Comparing methods with experiment: formation energy

wurtzite CdS: calculated: HSE06 hybrid DFT -0.776 eV/atom; PBE0 -0.787 eV/atom; DFT-LDA -0.676 eV/atom; DFT (PBEsol) -0.638 eV/atom; r2SCAN meta-GGA -0.81 eV/atom | lab: -34.5 kcal/mol, or -0.748 eV/atom (formation enthalpy, α, wurtzite, 298 K); -161.9 kJ/mol, or -0.839 eV/atom (formation enthalpy, greenockite, 298.15 K); -144.3 kJ/mol, or -0.7478 eV/atom (formation enthalpy, wurtzite, 298 K)
rock-salt TmAs (Fm-3m): calculated: DFT (PBEsol) -1.542 eV/atom; r2SCAN meta-GGA -1.79 eV/atom; PBE0 -1.74 eV/atom; HSE06 hybrid DFT -1.719 eV/atom; DFT (PBE) -1.51 eV/atom | lab: -72.8 kcal/mol, or -1.58 eV/atom (formation enthalpy, NaCl structure)
α-SrAl2O4: calculated: DFT-LDA -3.368 eV/atom; PBE0 -3.187 eV/atom; DFT (PBEsol) -3.087 eV/atom; HSE06 hybrid DFT -3.167 eV/atom; r2SCAN meta-GGA -3.323 eV/atom | lab: -2325 kJ/mol, or -3.442 eV/atom (formation enthalpy, 298 K, Barin's thermochemical tables)
α-SnSe: calculated: HSE06 hybrid DFT -0.436 eV/atom; optB88-vdW -0.481 eV/atom; PBE0 -0.438 eV/atom; DFT (PBEsol) -0.439 eV/atom; DFT (PBE) -0.438 eV/atom | lab: -92 kJ/mol, or -0.477 eV/atom (formation enthalpy, 298 K)
H2SeO4 (P212121): calculated: r2SCAN+rVV10 -0.783 eV/atom; r2SCAN+D4 -0.772 eV/atom | lab: -530.1 kJ/mol, or -0.7849 eV/atom (formation enthalpy, 298 K); -538 kJ/mol, or -0.7966 eV/atom (formation enthalpy, 298 K)
RhBr3 (C2/m): calculated: r2SCAN+rVV10 -0.563 eV/atom | lab: -50.4 kcal/mol, or -0.546 eV/atom (formation enthalpy, 298 K)
dolerophanite (Cu2O(SO4)): calculated: r2SCAN+U -1.19 eV/atom; PBE0 -1.095 eV/atom; r2SCAN meta-GGA -1.09 eV/atom; DFT (PBE) -0.898 eV/atom; HSE06 hybrid DFT -1.089 eV/atom | lab: -927.6 kJ/mol, or -1.202 eV/atom (formation enthalpy, 298 K)
CeCl3·7H2O (P-1): calculated: r2SCAN+rVV10 -1.362 eV/atom | lab: -3169 kJ/mol for CeCl3(H2O)7, or -1.314 eV/atom (formation enthalpy, 298 K); -3174 kJ/mol for CeCl3(H2O)7, or -1.316 eV/atom (formation enthalpy)